Computed values

DFT (r2SCAN) gives ScHfCu2Al4 (space group Amm2, orthorhombic) a cell volume per atom of 16.1 Å^3/atom.
DFT (r2SCAN) predicts that LaPdCuIn (space group R3m, rhombohedral) has a cell volume per atom of 21.9 Å^3/atom.
r2SCAN+rVV10 gives ThTe2At2 (space group C2/m, monoclinic) a cell volume per atom of 42.1 Å^3/atom.
r2SCAN+rVV10 gives Tl2MnSiS4 (space group C2/c) a cell volume per atom of 25.0 Å^3/atom.
r2SCAN+rVV10 predicts that NbNi2Te3 (space group P21/m, monoclinic) has a cell volume per atom of 22.8 Å^3/atom.
r2SCAN+rVV10 gives KThBr5 (space group Cmcm) a cell volume per atom of 35.5 Å^3/atom.
r2SCAN+rVV10 predicts that C17H16N4O2 (space group P-1) has a cell volume per atom of 9.2 Å^3/atom.
DFT (r2SCAN) predicts that Hf6RhGa2 (space group P-62m, hexagonal) has a cell volume per atom of 19.6 Å^3/atom.
r2SCAN+rVV10 predicts that AcOAt (space group P4/nmm, tetragonal) has a cell volume per atom of 29.6 Å^3/atom.
r2SCAN+U+rVV10 predicts that Rb2KMn3Br9 (space group R-3m) has a cell volume per atom of 30.3 Å^3/atom.
DFT (r2SCAN) gives SrPt3Si2 (space group P6/mmm, hexagonal) a cell volume per atom of 17.6 Å^3/atom.
DFT (r2SCAN) gives Ba6SrMg2 (space group C2/m, monoclinic) a cell volume per atom of 53.9 Å^3/atom.
DFT (r2SCAN) predicts that Ba2SrCaCu (space group P4/mmm, tetragonal) has a cell volume per atom of 48.3 Å^3/atom.
r2SCAN+rVV10 predicts that C10H9ClCuN2O5 (space group C2/m) has a cell volume per atom of 9.9 Å^3/atom.
r2SCAN+U gives Mg14NiCoO16 (space group P4/mmm, tetragonal) a cell volume per atom of 9.3 Å^3/atom.
Experiment gives Cr(C3H6O)2(SCN)2 (P-1) a volume of 11.87 Å³/atom (121 K, diffraction). r2SCAN+rVV10 predicts that Cr(C3H6O)2(SCN)2 (space group P-1, triclinic) has a cell volume per atom of 11.2 Å^3/atom.